Simulation summary

* monoclinic Bi3SbTe6 in Cm, ultrathin sheet, layer count 2: rev-vdW-DF2 calculated smallest valence-to-conduction band gap at the same k-point 0.543 eV
* trigonal HfNbCrN3 in P3m1: DFT (PBE) unit-cell parameter a 3.168 Å, c-axis length 7.323 Å, ρ_calc 9.534 g cm⁻³, average nearest-neighbor distance ⟨dNN⟩ 2.105 Å, minimum distance between any two atoms 1.916 Å
* FeB-type TiSi (010) in Pnma, 7.3 Å thick film: DFT (PBEsol) density of states within about 0.2 eV of the Fermi energy 0.675 states/eV per atom
* Cd3F2BrCl3 in Fmm2: optB88-vdW calculated band gap 2.32 eV
* costibite (CoSbS), (100)-oriented surface, 5.4 Å thick film: DFT (PBE) work function Φ 4.59 eV
* Ti2GeSi3 in C2, (100) surface, 6.4 Å film: SevenNet-l3i5 (machine-learned potential) surface energy σ 1.54 J/m2
* Ag, (10-10) thin film, about 7 Å thick, with gold in place of the outermost silver: DFT (PBE) work function Φ 4.61 eV
* FeB-type ZrGe (001), 10.8 Å thick film: AM05 work function Φ 3.78 eV
* Co3Al2GeO8 in Imm2, Fe substituting for Co (6-fold site), 1 in 6: DFT (PBEsol) unit-cell parameter a 5.572 Å, b lattice parameter 5.834 Å, c-axis length 8.320 Å, average distance from the impurity site to the 6 nearest atoms 2.051 Å, relative change in mean atomic volume 0.875 %
* Hf4GeSiN8 in C2/m: DFT-LDA (remark: doubtful: it includes the strain energy of another functional's geometry) ΔE_mix vs. R-3m Ge5SiN8 and R-3m Hf5SiN8 81.58 meV atom⁻¹
* wurtzite CdS in P63mc, (10-10) surface, 18.1 Å film: Stillinger-Weber (force field) surface energy σ 0.80 J/m2
* NbPSe in Immm, (001) surface, 12.4 Å film: DFT-LDA density of states within about 0.2 eV of the Fermi energy 0.423 states/eV per atom
* BP in P63/mmc, sheet, 4 layers: rVV10 average nearest-neighbor distance ⟨dNN⟩ 1.858 Å, thickness excluding van der Waals radii 11.16 Å, mean interlayer spacing ⟨d⟩ 3.720 Å
* poitevinite (H2CuSO5), ultrathin sheet, layer count 2: LDA+U maximum local spin moment 0.677 Bohr magnetons
* rhombohedral ZnCdC2O6 in R-3: DFT (PBEsol) hole conductivity effective mass (directional harmonic mean) 1.698 m_0, ΔE_mix vs. R-3c CdCO3 and R-3c ZnCO3 -0.594 meV atom⁻¹
* NaGe2N3 in Cmc21, Si substituting for N (4-fold site), 1 in 18: HSE06@PBE calculated largest Eg near the Fermi energy 1.718 eV, calculated electronic gap between occupied and empty levels 1.718 eV, net spin magnetic moment per cell 1 Bohr magnetons, maximum local spin moment 0.228 Bohr magnetons
* HfNb2VC4 in R3m, neutral V vacancy, 32-atom cell, from the pure elements: DFT-LDA (remark: doubtful: it includes the strain energy of another functional's geometry) E_f 6.13 eV
* rhombohedral HgZnS2 in R3m, Cu atom occupying a Zn lattice site, substituted fraction x = 1/7: PET-OMat-S (machine-learned potential) substitution energy E_sub 1.43 eV
* Al2Cu, (101) thin film, thickness ≈ 10 Å: DFT (PBEsol) density of states within about 0.2 eV of the Fermi energy 0.403 states/eV per atom
* Hf4Zr3Sn in Pmm2, neutral Zr vacancy (site 1 of 3), 32-atom cell, from the pure elements: DFT (PBEsol) E_f 2.48 eV
* HfTaC2 in P4/mmm, B substituting for C (next to 2 Hf and 4 Ta), 1 in 16: r2SCAN meta-GGA substitution energy E_sub 0.30 eV
* scheelite HfGeO4 (001), 7.9 Å thick film: r2SCAN meta-GGA ionization potential (IP) 7.91 eV
* GeAsSe in Pnna: PET-OMAD-S+D3(BJ) (machine-learned potential) cell volume per atom 23.2 Å3/atom; vs measured: volume 24.94 Å³/atom (diffraction)
* ZrPtS2Se2 in Pm, sheet, 1 layer: DFT-LDA (remark: doubtful) electron affinity χ 5.23 eV
* GeSiO4 in P21, (001) surface, 7.0 Å film: PBE+D3 calculated band gap 2.96 eV
* HfVS4 in C2/m, sheet, 2 layers: DFT (PBE) magnetization M 0.17 μB/atom
* tetragonal RuIr (110) in P4/mmm, 9.5 Å thick film: DFT (PBE) density of states within about 0.2 eV of the Fermi energy 1.271 states/eV per atom
* rhombohedral In4GaAs2Sb3 (11-20) in R3m, 9.0 Å thick film: LAK ionization potential (IP) 4.90 eV
* Ti2Nb2CoRu3 in Fmmm: DFT (PBEsol) ρ_calc 9.181 g cm⁻³, average nearest-neighbor distance ⟨dNN⟩ 2.660 Å, unit-cell parameter a 6.153 Å, b lattice parameter 8.678 Å, c-axis length 8.721 Å, mean bond length at the Ru site for 8-fold coordination 2.664 Å
* rock-salt PbSe (110) in Fm-3m, 13.1 Å thick film: DFT (PBE) surface energy σ 0.28 J/m2
* ZrTiO4 in I-4m2, (100) surface, 7.8 Å film: DFT (PBEsol) ionization potential (IP) 6.85 eV
* Sb2Se2Te, As atom occupying a Te lattice site in a sheet, substituted fraction x = 1/7: HSE06 hybrid DFT (remark: doubtful: the k-points may have missed a band edge, or a crossing of bands) calculated electronic gap between occupied and empty levels 0.102 eV